Computed values

Formula; Space group; System; Method; Cell volume per atom [Å³/atom]; observed
1T-SnSe2; P-3m1; at 3 GPa; rev-vdW-DF2; 24; SnSe2 (P-3m1) at ambient pressure: volume 25.64 Å³/atom (diffraction)
NbTiGe2; Pmmm; -; PET-OMat-S (machine-learned potential); 17; -
rhombohedral Cd2I6Pb; No. 160; -; MACE-MPA-0+D3(BJ) (machine-learned potential); 37; -
Nd4Mn2CoGa16; P4/mmm; -; PBE; 19; -
WC-type molybdenum mononitride; -; -; PBE+D3(BJ); 10; MoN (P63mc): volume 10.01 Å³/atom (diffraction)
cubic NbW; No. 221; -; PBEsol; 16; -
monoclinic manganous chloride; No. 12; -; rev-vdW-DF2; 22; -
trigonal Ge2Si3Sn; No. 156; +1% [0001] uniaxial strain; GFN1-xTB (tight binding); 24; -
2H-silver cobaltite; -; +0.75% biaxial strain parallel to (0001); PBE+U; 11; -
AgCs2I6In double perovskite; -; -; r²SCAN; 42; -
rhombohedral HfO8Si3; No. 160; -; MACE-MPA-0+D3(BJ) (machine-learned potential); 20; -
Ba2ZrTiO6; P4/mmm; at 8 GPa; LDA; 13; -